GaAl₃BAs₅ [R3m] by RS-DDH → calculated band gap 0.76 eV
La3Y3Bi3TeSe2 [Cm] by HSE06 → mean density of states in a window of roughly ±0.4 eV centred on EF 0.382 states/eV per atom, mixing energy relative to LaYBiTe and LaYBiSe in the R3m structure 7.548 meV/atom
FeCoS₂ [P-4m2] by rVV10 → mean density of states in a window of roughly ±0.2 eV centred on EF 0.455 states/eV per atom, mean Fermi velocity ⟨vF⟩ 3.565 10⁵ m/s, Voigt–Reuss–Hill shear modulus 32.88 GPa, Hill Young's modulus EH 82.38 GPa, second-order elastic constant C11 180.2 GPa, second-order elastic constant C12 80.06 GPa
MgLaPdAg [R3m] by PBEsol → second-order elastic constant C13 48.92 GPa, second-order elastic constant C33 86.55 GPa, second-order elastic constant C44 27.64 GPa, directionally averaged bare plasma frequency 4.504 eV, in-plane Drude plasma frequency 5.079 eV, ωp ∥ c 3.044 eV
Mo3Ir [Pm-3n] by PET-OMat-S (machine-learned potential) (remark: without LO-TO splitting) → maximum zone-center phonon frequency (no LO-TO splitting) 265 cm^-1
Ca₄ZnCd₃Si₄ [Imm2] by r2SCAN → heat of formation -0.42 eV atom⁻¹
Zr₃PtAl₃Si₂ [P-62m] by vdW-DF3-opt1 → calculated band gap 0.00 eV
SrScAs [P4/nmm] by LAK → heat of formation -0.93 eV atom⁻¹
rock-salt ZnO [Fm-3m], +1.5% uniaxial strain along [001] by HSE06 → calculated lowest direct bandgap 3.635 eV; vs measured: unstrained ZnO (adamantine, P63mc): band gap 3.3 eV (300 K)
NbRuSi₂ [P4/nmm] by PBEsol+SOC → mean density of states in a window of roughly ±0.2 eV centred on EF 0.634 states/eV per atom
ZrAgGa [C2/m] by SevenNet-0 (machine-learned potential) → heat of formation -0.35 eV atom⁻¹
FeB [Cmcm], +2.4% biaxial strain in the (001) plane, other dimensions held by HSE06 (remark: doubtful: the cells may be in different spin or electronic states, so their differences needn't come from the stated change; without LO-TO splitting) → maximum zone-center phonon frequency (no LO-TO splitting) 919 cm^-1
YTlSe2 [P63/mmc], +1% biaxial strain in the (0001) plane by r2SCAN → energy relative to the unstrained structure 1.476 meV/atom, mean in-plane stress σ∥ (positive = tensile) 0.802 GPa
4H-SiC [P63mc], -1.5% biaxial strain in the (10-10) plane by r2SCAN → volume 10.1 Å^3/atom; vs measured: unstrained SiC (R3m): volume 10.33 Å³/atom (diffraction)
BeZn₃S₂Se₂ [Amm2] by r²SCAN+rVV10 → directional harmonic mean hole mass ⟨1/mh*⟩⁻¹ 0.398 m₀
SrAu₅Zn [I-4m2] by PBEsol → volume 19.1 Å^3/atom
MgZnSi₂As₄ [Pc] by PBEsol → directional harmonic mean hole mass ⟨1/mh*⟩⁻¹ 0.227 m₀, Voigt–Reuss–Hill shear modulus 33.16 GPa, Hill Young's modulus EH 85.56 GPa, highest Gamma-point phonon wavenumber of the calculated cell 400.2 cm^-1, mixing energy relative to MgSiAs₂ and ZnSiAs₂ in the Pna21 structure 9.603 meV/atom, Poisson's ratio (Hill) 0.290
NbIrAgPt [Pmmm] by HSE06 → calculated band gap 0.00 eV
Na₂HgCl₂Br₂ [C2] by PBEsol → volume 27.9 Å^3/atom
Sr₂ScNbO₆ [Fm-3m], at the lattice parameters of Ba₂ScNbO₆ by PBEsol (remark: without LO-TO splitting) → maximum zone-center phonon frequency (no LO-TO splitting) 797 cm^-1
LaAlCO [R-3m] by RS-DDH → calculated band gap 0.90 eV
Rb₂KTlI₄ [P2/m] by LDA → bulk modulus 17 GPa
CuGe₂As₃ [Cm] by r2SCAN → unit-cell parameter a 6.880 Å, b-axis length 11.83 Å, unit cell dimension c 3.969 Å, calculated density 5.455 g/cc, average nearest-neighbor distance 2.376 Å, average nearest-neighbor distance around As (CN = 4) 2.429 Å
rutile-type ZrO₂ [P4₂/mnm] by PET-OMat-S (machine-learned potential) → lowest optical phonon frequency at Γ (imaginary shown as negative) 72.14 cm^-1, Tr(κL)/3 at 300 K 13.38 W m⁻¹ K⁻¹, κL perpendicular to c at 300 K 11.65 W m⁻¹ K⁻¹, lattice contribution to the c-axis thermal conductivity at 300 K 16.83 W m⁻¹ K⁻¹, isotopically pure lattice thermal conductivity κ_pure at 300 K, averaged over x, y and z 13.54 W m⁻¹ K⁻¹; vs measured: ZrO2 (phase not stated): thermal conductivity 0.0195 W/(cm K), or 1.95 W/(m K) (ceramic, 298 K), thermal conductivity 1.98 W/(m K) (ceramic)